First-principles data

GLLB-SC gives copper antimony disulfide (Pnma, orthorhombic) ([001] axis strained uniaxially by -0.5%) a calculated band-gap energy of 1.6 eV. Measurements on unstrained CuSbS2 (Pnma) find a band gap of 1.4 eV (powder, diffuse reflectance).
PW91 gives Sn2Ge3SiN8 (Cm) (-2.4% uniaxial strain along [001]) a calculated band-gap energy of 1.2 eV.
GGA-PBE gives magnesium tin nitride (R3m, rhombohedral) (pressurized to 3 GPa) a calculated band-gap energy of 0.0 eV. As measured, MgSnN2 (alloy, Fm-3m) at ambient pressure has a band gap of 2.3 eV.
r²SCAN+rVV10 predicts that VWP2Cl2 (P-6m2) has a calculated band-gap energy of 0.0 eV.
HSE06@PBE predicts that BaAl2ZrO6 (R32) (at 1.5 GPa) has a calculated band-gap energy of 5.0 eV.
GGA-PBE gives an isolated sheet of hafnium disulphide a calculated band-gap energy of 1.3 eV.
GGA-PBEsol predicts that CaBe3O4 (P-62c) has a calculated band-gap energy of 3.8 eV.
r²SCAN gives rock-salt lanthanum arsenide (Fm-3m, cubic) (remark: doubtful: so small a gap may close between the k-points) a calculated band-gap energy of 0.1 eV.